First-principles data

formula & space group & theory & remark & net magnetic moment per f.u. [μ_B] & maximum local magnetic moment [μ_B] & expt. \\
\hline
CoI2 & C2/m & rev-vdW-DF2 & open d shells are described poorly without a U; only collinear orders in a small cell were searched & 0.45 & 1.58 & - \\
tolbachite (copper(II) chloride) & - & RPBE//rev-vdW-DF2 & open d shells are described poorly without a U; only collinear orders in a small cell were searched & 1 & 0.53 & ordered moment 0.5 μB (monoclinic layered, for Cu, 2 K, neutron powder diffraction) \\
BiI3-type vanadium triiodide & - & rev-vdW-DF2 & open d shells are described poorly without a U; only collinear orders in a small cell were searched & 2 & 2.07 & - \\
beta-TiCl3 & P63/mcm & optB88-vdW//rev-vdW-DF2 & has imaginary modes; open d shells are described poorly without a U; only collinear orders in a small cell were searched & 0.17 & 0.14 & - \\
molybdenum trifluoride (MoF$_{3}$) & R$\bar{3}$c & RPBE//rev-vdW-DF2 & has imaginary modes; open d shells are described poorly without a U; only collinear orders in a small cell were searched & 0.00 & 2.41 & ordered moment 3 μB (distorted ReO3 type, for Mo) \\
tungsten pentachloride (WCl$_{5}$) & C2/m & r²SCAN+rVV10//rev-vdW-DF2 & open d shells are described poorly without a U; only collinear orders in a small cell were searched & 0.67 & 0.74 & - \\
vanadium(II) chloride (VCl$_{2}$) & C2/m & RPBE//rev-vdW-DF2 & open d shells are described poorly without a U; only collinear orders in a small cell were searched & 0.00 & 2.53 & - \\
rock-salt rhodium monohydride & - & r²SCAN+rVV10//rev-vdW-DF2 & only collinear orders in a small cell were searched & 0.77 & 0.77 & - \\
A15 V3Si & Pm-3n & r²SCAN+rVV10//rev-vdW-DF2 & only collinear orders in a small cell were searched & 0.74 & 0.24 & - \\
α-cobalt & P6$_{3}$/mmc & optB88-vdW//rev-vdW-DF2 & only collinear orders in a small cell were searched & 1.57 & 1.57 & ordered moment 1.71 μB (powder, for Co) \\
rutile-type cobalt(II) fluoride & - & optB88-vdW//rev-vdW-DF2 & open d shells are described poorly without a U; only collinear orders in a small cell were searched & 0.00 & 2.62 & ordered moment 2.57 μB (for Co, at a low temperature) \\
C15 HfZn$_{2}$ & - & RPBE//rev-vdW-DF2 & only collinear orders in a small cell were searched & 0.83 & 0.68 & - \\
I$_{3}$OW & Pnnm & optB88-vdW//rev-vdW-DF2 & open d shells are described poorly without a U; only collinear orders in a small cell were searched & 0.00 & 0.67 & - \\
face-centered cubic palladium & - & r²SCAN+rVV10//rev-vdW-DF2 & only collinear orders in a small cell were searched & 0.44 & 0.44 & - \\
triniobium octachloride (Nb$_{3}$Cl$_{8}$) & P$\bar{3}$m1 & rev-vdW-DF2 & open d shells are described poorly without a U; only collinear orders in a small cell were searched & 0.00 & 0.23 & - \\
rutile nickel fluoride & - & optB88-vdW//rev-vdW-DF2 & open d shells are described poorly without a U; only collinear orders in a small cell were searched & 0.00 & 1.62 & ordered moment 2 μB (tetragonal, for Ni, 23 K) \\
AlV$_{3}$ & Pm$\bar{3}$n & r²SCAN+rVV10//rev-vdW-DF2 & has imaginary modes; only collinear orders in a small cell were searched & 1.76 & 0.56 & - \\
karelianite (vanadium sesquioxide) & - & optB88-vdW//rev-vdW-DF2 & open d shells are described poorly without a U; only collinear orders in a small cell were searched & 2.25 & 1.04 & ordered moment 1.2 μB (for V) \\
Al$_{3}$Zr$_{5}$ & I4/mcm & RPBE//rev-vdW-DF2 & only collinear orders in a small cell were searched & 1.72 & 0.36 & - \\
cubic tetranickel nitride & - & RPBE//rev-vdW-DF2 & only collinear orders in a small cell were searched & 1.55 & 0.67 & - \\
zirconium tribromide (ZrBr$_{3}$) & P6$_{3}$/mcm & RPBE//rev-vdW-DF2 & has imaginary modes; open d shells are described poorly without a U; only collinear orders in a small cell were searched & 0.14 & 0.11 & - \\
ZrCl3 & P63/mcm & RPBE//rev-vdW-DF2 & has imaginary modes; open d shells are described poorly without a U; only collinear orders in a small cell were searched & 0.16 & 0.13 & - \\
monoclinic Nb$_{12}$O$_{29}$ & - & optB88-vdW//rev-vdW-DF2 & has imaginary modes; open d shells are described poorly without a U; only collinear orders in a small cell were searched & 0.89 & 0.14 & - \\
L12 trinickel aluminide & - & optB88-vdW//rev-vdW-DF2 & only collinear orders in a small cell were searched & 0.70 & 0.24 & ordered moment 0.075 μB (cubic Cu3Au type (L1_2), for Ni, magnetisation) \\
CdI2-type cobalt(II) bromide & - & optB88-vdW//rev-vdW-DF2 & open d shells are described poorly without a U; only collinear orders in a small cell were searched & 3 & 2.46 & ordered moment 2.8 μB (for Co, neutron diffraction) \\
Co2B & I4/mcm & optB88-vdW//rev-vdW-DF2 & only collinear orders in a small cell were searched & 1.9 & 0.97 & ordered moment 0.8 μB (tetragonal CuAl2-type, for Co) \\
molybdenum pentafluoride (MoF$_{5}$) & C2/m & rev-vdW-DF2 & has imaginary modes; open d shells are described poorly without a U; only collinear orders in a small cell were searched & 0.00 & 0.71 & - \\
CdCl2-type CoCl2 & R-3m & r²SCAN+rVV10//rev-vdW-DF2 & open d shells are described poorly without a U; only collinear orders in a small cell were searched & 0.00 & 2.61 & ordered moment 3.1 μB (rhombohedral, for Co, neutron diffraction) \\
Nb3I8 & R-3m & r²SCAN+rVV10//rev-vdW-DF2 & open d shells are described poorly without a U; only collinear orders in a small cell were searched & 0.00 & 0.20 & - \\
molybdenum tetrachloride (MoCl$_{4}$) & P$\bar{3}$1m & RPBE//rev-vdW-DF2 & has imaginary modes; open d shells are described poorly without a U; only collinear orders in a small cell were searched & 0.00 & 0.46 & - \\
nickel oxide (NiO) & R$\bar{3}$m & optB88-vdW//rev-vdW-DF2 & open d shells are described poorly without a U; only collinear orders in a small cell were searched & 0.00 & 1.33 & ordered moment 2 μB (rhombohedral, for Ni, neutron diffraction) \\
nickel bromide (NiBr$_{2}$) & R$\bar{3}$m & r²SCAN+rVV10//rev-vdW-DF2 & open d shells are described poorly without a U; only collinear orders in a small cell were searched & 0.00 & 1.53 & ordered moment 2 μB (for Ni) \\